CuAgAs2N4 (I-4) by DFT-HSE06 → computed lowest direct bandgap 1.605 eV
WAlO₄ (C2/m), (001)-plane biaxial strain: -1.2% by r2SCAN0 → computed lowest direct bandgap 3.381 eV
KYO₂ (P6₃/mmc), pressure: 10 GPa by DFT-HSE06 → computed lowest direct bandgap 5.910 eV
Fr₂HfH₆ (P-3m1) by DFT-PBEsol → computed lowest direct bandgap 1.525 eV
Cs₄Ag₂PAs (Amm2), (100)-plane biaxial strain: +1.6% by revPBE0 → computed lowest direct bandgap 2.416 eV
ZnHfO₃ (R-3) by DFT-PBEsol → computed lowest direct bandgap 4.197 eV
C₈H₉NOS (P-1) by HISS → computed lowest direct bandgap 5.026 eV
Li₂CdSiTe₄ (I-42m), -2.25% [001] uniaxial strain by PBEsol+D3 → computed lowest direct bandgap 1.299 eV
InGaB₄As₆ (Cm), -3% [001] uniaxial strain by PBE0 → computed lowest direct bandgap 1.677 eV
Cu₂BrI, two-dimensional crystal by HSEsol → computed lowest direct bandgap 2.896 eV
AgNCO (Cmcm), pressure: 8 GPa by HSE06+D3 → computed lowest direct bandgap 3.162 eV, hole conductivity effective mass (directional harmonic mean) 0.822 m₀
Ga2AlBN4 (Pm) by DFT-PBEsol → computed lowest direct bandgap 2.899 eV
Y₃GaO₆ (Cmc2₁), +1.6% [100] uniaxial strain by DFT-HSE06 → computed lowest direct bandgap 5.476 eV, strain energy per atom 2.675 meV/atom, axial stress under uniaxial loading (tensile positive) 3.678 GPa [measured: unstrained Y3GaO6 (Cmc21): band gap = 5.49 eV (powder, UV-visible absorption)]
Li₃AgLu₄Se₈ (P-3m1) by HSE12s → computed lowest direct bandgap 2.095 eV
cooperite (PtS), +1.5% biaxial (001) strain at constant perpendicular cell length by HSE06@PBE → computed lowest direct bandgap 1.502 eV [measured: unstrained PtS (tetragonal, B17, P42/mmc): optical gap = 0.8 eV (polycrystal)]
C₆H₅ClN₂O₂ (Pc), pressure: 0.5 GPa by rev-vdW-DF2 → computed lowest direct bandgap 1.589 eV